1. SbICl8 [Cm, no. 8]: DFT-HSE06 computed band gap E_g 2.65 eV
2. sodium magnesium tin selenide Na2MgSnSe4 [P2/m, no. 10]: r²SCAN+rVV10 computed band gap E_g 0.31 eV
3. MoSeI [F-43m, no. 216]: DFT-HSE06 computed band gap E_g 1.78 eV
4. CsLiSO4 [F-43m]: DFT-r2SCAN computed band gap E_g 6.03 eV
5. lithium yttrium germanide LiYGe [Pnma, no. 62], NSP calculation: DFT-HSE06 computed band gap E_g 0.00 eV
6. CuNiO2 [I41/amd]: r²SCAN+U computed band gap E_g 0.00 eV; vs expt.: CuNiO2 (phase not stated): band gap = 2.4 eV (sol-gel film, grain size 115 nm)
7. Hg2TeI2 [P21, no. 4]: DFT-HSE06 computed band gap E_g 2.28 eV
8. Fr2SiS3 [P42/m]: r²SCANh computed band gap E_g 3.59 eV
9. Cs2PoF6 [C2/m, no. 12]: DFT-HSE06 computed band gap E_g 6.52 eV
10. tugarinovite (molybdenum(IV) oxide): DFT-HSE06 computed band gap E_g 0.00 eV
11. sodium copper selenide NaCuSe [P4/nmm, no. 129]: DFT-PBE computed band gap E_g 0.00 eV
12. Sb6O13 [Cm]: DFT-r2SCAN computed band gap E_g 2.24 eV
13. Ag4VO4Cl [P4/nmm, no. 129]: DFT-r2SCAN computed band gap E_g 0.68 eV
14. calcium manganese oxide Ca4MnO5 [Cm, no. 8]: r²SCAN+U computed band gap E_g 0.39 eV
15. ordered SO3I2Cl2 [P-1, no. 2]: r²SCAN+D4 computed band gap E_g 1.99 eV
16. BaSrPb [F-43m]: DFT-HSE06 computed band gap E_g 0.45 eV
17. NbVCl4 [P2/c]: r²SCAN+U+rVV10 computed band gap E_g 1.61 eV
18. perovskite neodymium scandium oxide: DFT-HSE06 (remark: 4f levels left out) computed band gap E_g 6.15 eV; vs expt.: NdScO3 (Pnma): optical gap = 5.52 eV (extrapolated as a direct edge, at an unstated temperature, by spectroscopic ellipsometry, on a film)
19. post-perovskite CaPtO3: DFT-HSE06 computed band gap E_g 3.17 eV
20. thallium zinc bromide Tl2ZnBr4 [P21, no. 4]: DFT-HSE06 computed band gap E_g 4.15 eV
21. intermetallic YScMgCd [F-43m, no. 216]: DFT-r2SCAN computed band gap E_g 0.00 eV
22. ordered Sn0.5Ge0.5Se [Pmc21, no. 26]: DFT-PBE computed band gap E_g 0.69 eV
23. Cs2SrSnI6 [P4/mmm]: r²SCAN+rVV10 computed band gap E_g 1.70 eV
24. Mg2PoTe [Pbam, no. 55]: DFT-HSE06 computed band gap E_g 2.54 eV